First-principles data

Sn2CGe (Pm, monoclinic) by PBEsol (remark: doubtful) → density of states within about 0.2 eV of the Fermi level 0.383 states/eV per atom
Hf2ZrTiO8 (I-4), -2.4% biaxial strain in the (100) plane by HSE06 → computed band gap 5.09 eV
CuPt-ordered In2PAs (R3m), +0.5% uniaxial strain along [0001] by GFN1-xTB (tight binding) → lowest optical phonon at the zone centre (negative if imaginary) 29.65 cm⁻¹
ordered PbZr0.5Ti0.5O3 (P4mm, tetragonal), +2.4% biaxial strain in the (001) plane by LDA → hole mass (harmonic mean over directions) 0.571 m_e
ZrSi5C6 (P3m1, trigonal) by GFN1-xTB (tight binding) → computed smallest direct gap 0.929 eV
W4Mo (C2/m), +1.6% biaxial strain in the (100) plane by PET-OMat-S (machine-learned potential) → volume 16.4 Å³ per atom
alpha-SnO (P4/nmm), +1.5% biaxial strain in the (001) plane by PBE+D3(BJ) → lattice constant a 3.895 Å, lattice constant c 4.697 Å, density 6.277 g/cm³, mean distance to the nearest neighbour 2.258 Å, shortest distance from O to its first shell of neighbours 2.258 Å, longest distance from O to its first shell of neighbours 2.258 Å [observed: unstrained SnO (litharge type (B10), P4/nmm): a = 3.802, c = 4.836 Å (299 K); unstrained SnO (tetragonal, PbO (red) type, P4/nmm): density 6.4 g/cm³ (X-ray)]
ordered Na0.5Li0.5S (P63/mmc, hexagonal) by SevenNet-l3i5 (machine-learned potential) → bulk modulus 22 GPa
TiO2-II (Pbcn, orthorhombic), +1% uniaxial strain along [010] by Buckingham (force field) → energy relative to the unstrained cell 0.688 meV/atom, uniaxial stress, positive in tension 2.200 GPa
3C-SiC by r²SCAN (remark: doubtful: it includes the strain energy of another functional's geometry) → energy of formation -0.36 eV per atom [observed: formation enthalpy -62.7 kJ/mol (3C, 298 K)]
ordered AlAs0.75Sb0.25 (R3m, rhombohedral), at 8 GPa by LDA → hole mass (harmonic mean over directions) 0.276 m_e
LiPb2LaTi4O12 (I4/mmm, tetragonal) by LDA (remark: doubtful) → hole mass (harmonic mean over directions) 1.245 m_e
LiCaAlF6 (P-31c, trigonal), -1% biaxial strain in the (0001) plane by PBE → energy relative to the unstrained cell 1.139 meV/atom, mean in-plane stress, positive in tension -1.128 GPa
CuMnSeTe (Fmm2, orthorhombic) by PBE (remark: not the ground state) → net moment 0.01 μB per atom
ordered GeS0.5Te0.5 (Cm, monoclinic), +1% biaxial strain in the (001) plane by r²SCAN → volume 25.1 Å³ per atom
Pt3IrSi4 (Cm), -1% uniaxial strain along [001] by r²SCAN → density of states within about 0.4 eV of the Fermi level 0.211 states/eV per atom, energy relative to the unstrained cell 1.128 meV/atom, uniaxial stress, positive in tension -2.467 GPa
perovskite BaZrS3 (Pnma), +1% biaxial strain in the (100) plane by r²SCAN (remark: doubtful) → static permittivity 28.2 [observed: unstrained BaZrS3 (distorted perovskite (GdFeO3 type), Pnma): static permittivity 80 (single crystal, impedance spectroscopy)]
AlBN2 (Cm, monoclinic), +0.5% biaxial strain in the (001) plane by PW91 → mean electron mass 0.76 electron masses
InBiO2 (P63/mmc, hexagonal) by WC → computed band gap 0.00 eV
ordered Ba0.5Sr0.5TiO3 (P4mm, tetragonal) by PBE+U (remark: doubtful) → hole mass (harmonic mean over directions) 1.248 m_e
W4SeS7 (Cm) by PBE+D3(BJ) → lattice constant a 25.07 Å, lattice constant b 3.169 Å, lattice constant c 5.486 Å, density 8.109 g/cm³, mean distance to the nearest neighbour 2.417 Å, β of the conventional cell 102.6 °
InCuO (Cmme, orthorhombic) by PBE → lattice constant a 6.013 Å, lattice constant b 8.351 Å, lattice constant c 4.460 Å, density 5.765 g/cm³, mean distance to the nearest neighbour 2.027 Å
WMoS2Se2 (Pm) by MACE-MPA-0+D3(BJ) (machine-learned potential) → energy of formation -0.81 eV per atom
SnSi2 (I-4m2), -0.75% biaxial strain in the (001) plane by PBEsol → energy relative to the unstrained cell 1.051 meV/atom, mean in-plane stress, positive in tension -0.919 GPa
ThRu2Ge2 (I4/mmm, tetragonal) by SevenNet-0 (machine-learned potential) → volume 18.6 Å³ per atom
GaP (F-43m, cubic), on the lattice of InP by GFN1-xTB (tight binding) → shear modulus (Hill average) 28.06 GPa, Young's modulus (Hill average) 64.04 GPa, elastic constant C11 62.75 GPa, elastic constant C12 13.25 GPa, elastic constant C44 30.51 GPa, Poisson's ratio (Hill average) 0.141 [observed: unstrained GaP (zincblende, F-43m): shear modulus 58 GPa (isotropic polycrystal average), Young's modulus 142.9 GPa (isotropic polycrystal average), Poisson's ratio 0.307]
ordered Ga0.5Al0.5As (R3m, rhombohedral), on the lattice of GaAlP2 by r²SCAN → computed smallest direct gap 1.059 eV
YInN2 (C2/m), +1% uniaxial strain along [100] by PBEsol → volume 13.6 Å³ per atom
rock-salt TmN, +1.2% shear strain between [001] and [110] by PBE → net moment 0.95 μB per atom
T2-V5B2Si by optB88-vdW → density of states within about 0.4 eV of the Fermi level 0.498 states/eV per atom
Sn4S7Se (Cm), +1% uniaxial strain along [001] by PET-OMat-S+D3(BJ) (machine-learned potential) → volume 23.1 Å³ per atom
tetragonal CsAuCl3 perovskite (I4/mmm, tetragonal), +1.6% uniaxial strain along [001] by PBE → computed band gap 0.55 eV